Calculated properties

LuFe4Hf3O12 (space group P1) by r2SCAN+U -> largest local moment 3.98 μ_B, magnetisation μ0M 0.00 T, energy of the lowest non-ferromagnetic order relative to the ferromagnetic state -20 meV per magnetic atom
CoTa₄Te₄ (space group #83) by r2SCAN+rVV10 -> largest local moment 0.19 μ_B, magnetisation μ0M 0.00 T, modulus of the electron spin polarization P(EF) 0.0 %, energy of the lowest non-ferromagnetic order relative to the ferromagnetic state -2 meV per magnetic atom
NaCr₂O₄ (space group #147) by DFT-r2SCAN -> largest local moment 2.14 μ_B, magnetisation μ0M 0.85 T, modulus of the electron spin polarization P(EF) 100 %, energy of the lowest non-ferromagnetic order relative to the ferromagnetic state 39 meV per magnetic atom
RaNpO₃ (space group #74) by DFT-PBE -> largest local moment 2.59 μ_B, magnetisation μ0M 0.40 T, modulus of the electron spin polarization P(EF) 100 %, energy of the lowest non-ferromagnetic order relative to the ferromagnetic state 28 meV per magnetic atom
K₂CoO₃ (space group #64) by r2SCAN+U -> largest local moment 2.85 μ_B, magnetisation μ0M 0.00 T, energy of the lowest non-ferromagnetic order relative to the ferromagnetic state -257 meV per magnetic atom
Ni₂Mn₅O₁₂ (space group #2) by DFT-PBE -> largest local moment 2.36 μ_B, magnetisation μ0M 0.67 T, energy of the lowest non-ferromagnetic order relative to the ferromagnetic state -111.8 meV per magnetic atom
NaLiEu₂As₂ (space group #72) by DFT-r2SCAN -> largest local moment 6.87 μ_B, magnetisation μ0M 1.12 T, modulus of the electron spin polarization P(EF) 100 %, energy of the lowest non-ferromagnetic order relative to the ferromagnetic state 1 meV per magnetic atom
TiPdBe (space group #62) by DFT-r2SCAN -> largest local moment 0.29 μ_B, magnetisation μ0M 0.13 T, modulus of the electron spin polarization P(EF) 36 %, energy of the lowest non-ferromagnetic order relative to the ferromagnetic state 6 meV per magnetic atom
NaBa2OsO6 (space group Fm-3m) by DFT-r2SCAN -> largest local moment 0.44 μ_B, magnetisation μ0M 0.08 T, modulus of the electron spin polarization P(EF) 97 % [expt.: saturation moment per atom 0.02 μB (magnetization)]
Fe₃CrO₆ (space group #1) by r2SCAN+U -> largest local moment 3.97 μ_B, magnetisation μ0M 0.22 T, energy of the lowest non-ferromagnetic order relative to the ferromagnetic state -173 meV per magnetic atom
Cd₂ReO₄ (space group #44) by DFT-r2SCAN -> largest local moment 0.79 μ_B, magnetisation μ0M 0.00 T, energy of the lowest non-ferromagnetic order relative to the ferromagnetic state -61 meV per magnetic atom
Mn3Fe2Se6 (space group C2) by DFT-r2SCAN -> largest local moment 4.11 μ_B, energy of the lowest non-ferromagnetic order relative to the ferromagnetic state -315 meV per magnetic atom